- Na2CaHfS4 [P2/m]: r2SCAN shifted to the HSE06 gap refractive index at long wavelengths 2.29, electronic permittivity 5.24, refractive index at 589 nm 2.44, birefringence at long wavelengths 0.163, birefringence at 589 nm 0.241, onset of direct absorption at 1 per μm 2.47 eV
- Sr2AgSn6 [Amm2], 119Sn Mössbauer spectrum: r²SCAN mean isomer shift against CaSnO3 or SnO2 2.22 mm/s
- C₉H₇FO₂S [P-1]: r2SCAN+rVV10 shifted to the HSE06 gap refractive index at long wavelengths 1.75, electronic permittivity 3.07, refractive index at 589 nm 1.79, birefringence at long wavelengths 0.402, birefringence at 589 nm 0.446, Abbe number 28
- C₇H₁₀O₆ [P2₁]: r2SCAN+rVV10 shifted to the HSE06 gap refractive index at 589 nm (perpendicular to the ab plane) 1.55, refractive index at 589 nm (along b) 1.60, refractive index at 589 nm (along a) 1.66
- SrAg6Ga4 [P-6m2]: r²SCAN bulk modulus 77 GPa
- Zr₄Co₃Al₁₆ [P4/mmm]: r²SCAN volume 16 Å³/atom
- YPS4 [I41/acd]: r²SCAN distance to the next valence band 0.00 eV
- K₂Sc₂NpSe₆ [C2/m]: r2SCAN+rVV10 mean Bader charge (K) 0.81 e, mean Bader charge (Sc) 1.82 e, mean Bader charge (Np) 1.90 e, mean Bader charge (Se) -1.19 e
- Y₂GeS [R-3m]: r²SCAN shear modulus 47.8 GPa, Young's modulus 118 GPa, Poisson ratio 0.24, density 4.97 g/cm³, hydrostatic bulk modulus 74.6 GPa, universal anisotropy index 0.54
- Co2NiIr [P2/m]: r²SCAN volume 12 Å³/atom
- Y₂(CN₂)NBr [Cmmm]: r²SCAN electrons per atom (filled shells, Br 4p) 5.4, band centre from the valence band top (filled shells, Br 4p) -3.64 eV
- ordered YTe₀.₅Se₀.₁₂₅S₀.₃₇₅ [R-3m]: r2SCAN+rVV10 states at the Fermi level per eV per atom of its element (Y 4d) 0.53, states at the Fermi level per eV per atom of its element (Te 5s) 0.004, states at the Fermi level per eV per atom of its element (Te 5p) 0.060, states at the Fermi level per eV per atom of its element (Se 4p) 0.027, states at the Fermi level per eV per atom of its element (S 3p) 0.025
- K₂Zr₂O₅ [Pnna]: r²SCAN bulk over shear modulus 2.09, longitudinal sound speed 5.97 km/s, transverse sound speed 3.23 km/s, mean sound speed 3.60 km/s, Debye temperature 432 K, minimum lattice thermal conductivity 1.1 W/(m K)
- Ca₇Sn₃O₂ [Cmmm]: r²SCAN interband ε2 (3 eV) 6.7, interband ε2 (5 eV) 5.6
- LaNiSn2 [Cmcm]: r²SCAN formation energy -0.7 eV/atom
- Cu₂PtSn [Pmmn]: r²SCAN plasma frequency 6.89 eV, rms Fermi velocity 8.67 ×10⁵ m/s, resistivity times mean free path 9.48 ×10⁻¹⁶ Ω m², lowest plasma frequency 6.17 eV, highest plasma frequency 7.61 eV, resistivity times mean free path along best axis 8.06 ×10⁻¹⁶ Ω m²
- Ni₂ZnP [Pnma]: r²SCAN unscreened plasma energy of free electrons 3.13 eV, least unscreened plasma energy over polarisations 2.82 eV, lowest plasmon 19.92 eV, sunlight absorbed by an opaque piece 47 %, daylight through a 10 nm film 29 %, width of hyperbolic range 0.00 eV
- BaIrSi [Cmce]: r²SCAN reflectance (450 nm) 38 %, reflectance (550 nm) 36 %, reflectance (633 nm) 40 %, reflectance (650 nm) 40 %
- La3RhIn3Si2 [P-62m]: r²SCAN unscreened plasma energy of free electrons 2.37 eV, least unscreened plasma energy over polarisations 2.05 eV, lowest plasmon 12.97 eV, sunlight absorbed by an opaque piece 48 %, daylight through a 10 nm film 21 %, width of hyperbolic range 0.01 eV
- C8H7ClN2 [C2/c]: r2SCAN+SOC valence spin splitting 0.00 meV, valence spin splitting coefficient α 0.00 eV Å, conduction spin splitting 0.00 meV, conduction spin splitting coefficient α 0.00 eV Å
- BaCu₂GeSeS₃ [P1]: r²SCAN hole mass (at 9° from [1−11]) 0.49 m_e, hole mass (at 10° from [10−1]) 0.72 m_e, hole mass (at 7° from b) 1.2 m_e
- Sr₂Sn₂N [P2₁/m]: r2SCAN+rVV10 mean Bader charge (Sr) 1.40 e, mean Bader charge (Sn) -0.52 e, mean Bader charge (N) -1.76 e
- Ca₃Y₅ [P4/mmm]: r²SCAN reflectance (450 nm) 50 %, reflectance (550 nm) 54 %, reflectance (633 nm) 58 %, reflectance (650 nm) 59 %
- Li₂CrCl₄ [C2/m]: r2SCAN+U volume 20 Å³/atom [experiment: Li2CrCl4 (C2/c): volume = 20.39 Å³/atom (diffraction)]